Computed values

At the rev-vdW-DF2 level, Al2Fe3O12Si3 (Ia-3d) shows an a of 11.554 Å. As measured, it has a = 11.526 Å (almandine). At the optB88-vdW level, Cl2Yb (Pbca) shows an a of 6.639 Å, a length of lattice vector b of 12.929 Å and a unit-cell parameter c of 6.915 Å. As measured, it has a = 6.7, b = 13.18, c = 6.96 Å (diffraction, on the paper's own axes). At the PBEsol level, Heusler Ni2HfAl (Fm-3m) shows an a of 6.023 Å. In the lab, it shows a = 6.081 Å (Cu2MnAl type). At the rVV10 level, rocksalt ClK shows an a of 6.237 Å. Experimentally, it has a = 6.283 Å (rock salt). At the revPBE level, Li2In2SiS6 (Cc) shows an a of 12.420 Å, a length of lattice vector b of 7.296 Å, a unit-cell parameter c of 12.411 Å and an angle β between lattice vectors a and c of 109.70 degrees. Experimentally, Li2In2SiS6 (Cc) has a = 12.074, b = 7.022, c = 12.08 Å (single crystal, 296 K, single-crystal diffraction, on the paper's own axes). At the revTPSS level, Pb3Zr5 (P63/mcm) shows an a of 8.571 Å and a unit-cell parameter c of 5.817 Å. In experiments on it, a = 8.529, c = 5.852 Å (diffraction). According to PBE, Br9Cs3Sb2 (P-3m1) has an a of 8.151 Å and a unit-cell parameter c of 9.960 Å. Measurements on Br9Cs3Sb2 (P-3m1) find a = 7.902, c = 9.712 Å (layered vacancy-ordered perovskite, 300 K, powder XRD). According to PBEsol, B8Na2O13 (P21/c) has an a of 8.480 Å, a length of lattice vector b of 17.897 Å, a unit-cell parameter c of 6.543 Å and an angle β between lattice vectors a and c of 95.77 degrees.